Calculated properties

Pt2Co2GeSi3 (space group Pm) | RPBE | formation energy -0.49 eV per atom
CdGe2SnTe5 (space group P3m1) | LDA (remark: doubtful: it includes the strain energy of another functional's geometry) | formation energy -0.12 eV per atom
LaLuO3 (lanthanum lutetium oxide) (space group C2/m) | MACE-MPA-0 (machine-learned potential) | formation energy -3.63 eV per atom
CrW2B2 (space group Pnnm) | PBE | formation energy -0.37 eV per atom
RuTiHfN3 (space group P3m1) | PBEsol | formation energy -1.15 eV per atom
Ni2In3 (space group P-3m1) | MACE-MPA-0 (machine-learned potential) | formation energy -0.17 eV per atom [expt.: formation enthalpy -104 kJ/mol (at 298 K)]
CaCo2Ge2O8 (space group Cc) | PBE+U | formation energy -1.99 eV per atom
InScYN3 (space group P3m1) | PBE | formation energy -1.08 eV per atom
GeSb2Se4 (space group R3m) | r2SCAN+rVV10 (remark: doubtful: it includes the strain energy of another functional's geometry) | formation energy -0.23 eV per atom
PdCo2IrSi4 (space group Pm) | PBE (remark: doubtful: it includes the strain energy of another functional's geometry) | formation energy -0.50 eV per atom
TlGeI3 (space group P21/m) | PET-OMat-S (machine-learned potential) | formation energy -0.57 eV per atom
Bi2Ga2Al2S9 (space group Pbam) | MACE-MPA-0 (machine-learned potential) | formation energy -0.60 eV per atom
HfSiO4 (hafnium silicate) (space group F-43m) | SevenNet-0 (machine-learned potential) | formation energy -3.12 eV per atom [expt.: HfSiO4 (I41/amd): formation enthalpy -2050 kJ/mol (powder, 298 K, drop solution calorimetry)]
Sn4S2SeTe (space group I-4m2) | PBE | formation energy -0.34 eV per atom
ordered MoS1.5Se0.5 (space group P21/m) | r2SCAN+rVV10 (remark: doubtful: it includes the strain energy of another functional's geometry) | formation energy -0.97 eV per atom
In2ScYN4 (space group Pmm2) | optB86b-vdW | formation energy -0.94 eV per atom
Sn2SeTe (space group C2/m) | rev-vdW-DF2 | formation energy -0.37 eV per atom
Hf2CS MAX phase (space group P63/mmc) | optB88-vdW | formation energy -1.58 eV per atom
VTi2HfSe8 (space group P2/m) | PBEsol | formation energy -0.94 eV per atom
ordered WS0.75Se1.25 (space group P3m1), P3m1 configuration, 10% heteroatomic pairs | PET-OMAD-S+D3(BJ) (machine-learned potential) | formation energy -0.73 eV per atom
Ga2InSb3 (space group Imm2) | PBEsol (remark: doubtful: it includes the strain energy of another functional's geometry) | formation energy -0.11 eV per atom
epsilon-indium monoselenide (space group P-6m2) | PBEsol+D3(BJ) | formation energy -0.44 eV per atom [expt.: InSe (phase not stated): formation enthalpy -28.2 kcal/mol, or -0.611 eV/atom (298 K, combustion calorimetry)]
Mo2TiTa (space group Cmm2) | PBEsol | formation energy -0.04 eV per atom
Sn4SSe2Te (space group Pmmm) | LDA (remark: doubtful: it includes the strain energy of another functional's geometry) | formation energy -0.40 eV per atom